| formula | symmetry | system | observed | functional | remark | result |
|---|---|---|---|---|---|---|
| monoclinic In3Ga3P2Sb4 | P2 | neutral V_P center (site 1 of 2), 24-atom simulation cell, with respect to the elemental phases | - | PET-OMat-S (machine-learned potential) | - | formation energy 1.63 eV |
| CrSBr | Pmmn | - | ordered moment 3.09 μB (orthorhombic FeOCl-type, for Cr, 1.8 K, neutron powder diffraction) | GGA-PBE | - | largest spin moment on one atom 2.801 μB |
| Cd3ZnTe3Se | R3m | - | - | PET-OMAD-S (machine-learned potential) | - | shear modulus (Hill average) 15.71 GPa; Young's modulus (Hill average) 42.13 GPa; highest zone-centre vibration of the computed cell 182.4 cm⁻¹; energy of mixing from Cd3ZnTe4 and Cd3ZnSe4 in the P-43m structure 11.21 meV/atom; Poisson's ratio (Hill average) 0.341; longitudinal speed of sound in a polycrystal 3.354 km/s |
| Sr2HfO4 | P42/ncm | neutral Hf-on-Sr antisite, 28-atom cell | - | GGA-PBEsol | - | mean outward shift of the defect site's first shell of neighbours -0.272 Å; largest shift of a host atom 1.245 Å |
| triclinic GaAl7As4Sb4 | P1 | neutral V_As center (site 2 of 4), 32-atom simulation cell, with respect to the elemental phases | - | GGA-PBEsol | doubtful: it relaxed to a cell whose proportions differ from the given one's by over 8% | formation energy 3.14 eV |
| orthorhombic Si2GeN4 | Imma | neutral V_Si center (6-fold site), 28-atom simulation cell, with respect to the elemental phases | - | GGA-PBE | - | formation energy 8.11 eV |
| Y2BNBr2 | - | two-dimensional crystal | - | vdW-DF-cx | doubtful | work function 4.61 eV |
| orthorhombic InAl2P3 | Imm2 | neutral V_P center (next to 2 Al and 2 In), 30-atom simulation cell | - | GGA-PBEsol | - | largest spin moment on one atom 0.049 μB |
| GeSc2Se2Te2 | Imm2 | (100) surface, 8.3 Å film | - | r²SCAN | doubtful: it includes the strain energy of another functional's geometry | surface energy 0.23 J/m² |
| monoclinic WMoO6 | P21/m | N_O center (site 6 of 6), N doping level: 8.33% | - | rev-vdW-DF2 | - | net spin moment of the cell 0.999 μB; largest spin moment on one atom 0.551 μB |
| rhombohedral AuCu4 (10-11) surface | R-3m | thickness t = 4.6 Å | - | r2SCAN+rVV10 | - | work function 4.69 eV |
| vacancy-ordered double perovskite cesium hexachlorostannate | - | - | optical gap 4.4 eV (cubic vacancy-ordered perovskite, powder, optical absorption) | GW (G₀W₀@PBE) | - | calculated band gap 5.16 eV |
| Heusler LuAu2In | - | - | - | SCAN | - | density of states within about 0.4 eV of the Fermi level 0.360 states/eV per atom |
| rhombohedral lithium gallium telluride | R3m | neutral V_Te center (next to 3 Ga and 1 Li), 28-atom simulation cell | - | DFT-LDA | - | density of states within about 0.4 eV of the Fermi level 0.258 states/eV per atom |
| monoclinic VMoH | Cm | - | - | GGA-PBE | - | shortest distance between two atoms 1.769 Å |
| WMoS3Se | Cm | sheet, 1 layer | - | PBE+D3(BJ) | - | mean distance to the nearest neighbour 2.423 Å; height between the outermost atoms 3.299 Å; lattice constant a 3.189 Å; lattice constant b 5.515 Å |
| TiCrC2 | R-3m | (11-20) surface, 4.4 Å film | - | optB86b-vdW | doubtful | work function 4.46 eV |
| rhombohedral CdP2SnS6 | R-3 | two-dimensional crystal, 1 monolayer | - | rev-vdW-DF2 | - | mean distance to the nearest neighbour 2.199 Å; height between the outermost atoms 3.449 Å; lattice constant a 6.425 Å |
| InAlN2 | - | (11-20)-cut slab, around 8 Å in thickness, indices relative to the ordered structure's axes, outermost In exchanged for Ga | - | HSE | - | electron affinity 3.87 eV |
| C15 HfMo2 | - | Re_Mo center, 1-in-16 replacement | - | GGA-PBEsol | - | substitution energy -0.44 eV |
| triclinic Cd5Hg3SSeTe6 | P1 | - | - | r²SCAN | - | formation energy -0.45 eV per atom |
| trigonal HfSSe | P-3m1 | - | - | PBE+D3(BJ) | - | volume 22.9 Å³ per atom |
| orthorhombic TaPtAl2 | Pmc21 | - | - | GGA-PBEsol | - | density of states within about 0.2 eV of the Fermi level 0.503 states/eV per atom |
| trigonal NiCuAl | P3m1 | - | - | optB88-vdW | - | density of states within about 0.4 eV of the Fermi level 0.581 states/eV per atom |